First-principles data

According to rVV10, C12H4Br4O2 [P2_1/c] (at a pressure of 6 GPa) has an atomic volume of 11.8 Å3/atom. Experiment gives C12H4Br4O2 (P21/c) at ambient pressure a volume of 14.55 Å³/atom (100 K, diffraction).
According to GGA-PBEsol, MgScAg2 [P4/mmm] has an atomic volume of 18.6 Å3/atom.
At the GGA-PBEsol level, Al8Ga2P4Sb5As [C2] ((001) biaxial strain, ε = +1%) shows an atomic volume of 25.0 Å3/atom.
According to GGA-PBEsol, Mg3BN3 [P4/mmm] ((001) biaxial strain, ε = -1%) has an atomic volume of 10.5 Å3/atom. Experimentally, unstrained Mg3BN3 (P63/mmc) has a volume of 12.46 Å³/atom (diffraction).
According to r²SCAN, CsCl-type InRh (uniaxial strain ∥ [111]: +1.5%) has an atomic volume of 16.6 Å3/atom. In the lab, unstrained InRh (Pm-3m) shows a volume of 16.32 Å³/atom (diffraction).
At the PET-OMAD-S (machine-learned potential) level, AuCs3Ge4 [Pmmn] shows an atomic volume of 35.0 Å3/atom. When it is measured, the volume is 35.69 Å³/atom (diffraction).
According to r2SCAN+rVV10, PtTaNbTe6 [Cm] has an atomic volume of 27.4 Å3/atom.
According to GGA-PBEsol, FePt3 [R-3m] has an atomic volume of 14.3 Å3/atom. As measured, FePt3 (Pm-3m) has a volume of 14.42 Å³/atom (diffraction).
At the GGA-PBEsol level, Fe8CoNi [P3m1] shows an atomic volume of 9.9 Å3/atom.
At the r²SCAN level, Cu6Si [P4/mmm] shows an atomic volume of 12.5 Å3/atom.
According to AM05, ordered Cd0.5Zn0.5Se [Amm2] has an atomic volume of 22.3 Å3/atom.
At the PET-OMAD-S (machine-learned potential) level, GaY [Cmcm] (uniaxial strain ∥ [100]: -1%) shows an atomic volume of 23.0 Å3/atom. As measured, unstrained GaY (Cmcm) has a volume of 23.79 Å³/atom (diffraction).
According to SevenNet-0 (machine-learned potential), Al4ZrGeS10 [Amm2] has an atomic volume of 21.3 Å3/atom.
According to r²SCAN, Pd5Cu3 [P4/mmm] has an atomic volume of 13.7 Å3/atom.
At the EAM (force field) level, Cu5Ti [F-43m] shows an atomic volume of 13.1 Å3/atom.
According to PET-OMat-S (machine-learned potential), HfTaNbN3 [P3m1] has an atomic volume of 11.2 Å3/atom.
According to rVV10, C4H10N2S4 [P2_1/c] has an atomic volume of 12.4 Å3/atom.
According to r2SCAN+D3(BJ), C10H4Cl4N2O2 [C2/c] (at a pressure of 1.5 GPa) has an atomic volume of 12.2 Å3/atom. Experiment gives C10H4Cl4N2O2 (C2/c) at ambient pressure a volume of 13.57 Å³/atom (173 K, diffraction).
According to PET-OMat-S (machine-learned potential), Ca5S4Se [C2/m] has an atomic volume of 24.0 Å3/atom.
At the MACE-MPA-0 (machine-learned potential) level, Cd5MgS4Te2 [P3m1] shows an atomic volume of 29.4 Å3/atom.
According to HSE, Al8N4AsP3 [Cm] (uniaxial strain ∥ [010]: +2.25%) has an atomic volume of 15.0 Å3/atom.
At the AM05 level, hexagonal ZnTe [P6_3mc] (uniaxial strain ∥ [11-20]: -1%) shows an atomic volume of 28.1 Å3/atom. In the lab, unstrained ZnTe (P63mc) shows a volume of 27.59 Å³/atom (diffraction).
According to GGA-PBEsol, Tl4SnSe8 [R3m] has an atomic volume of 28.5 Å3/atom.
At the HISS level, HfN [P6_3/mmc] (uniaxial strain ∥ [0001]: -2.25%) shows an atomic volume of 11.3 Å3/atom. Measurements on unstrained HfN (Fm-3m) find a volume of 11.53 Å³/atom (diffraction).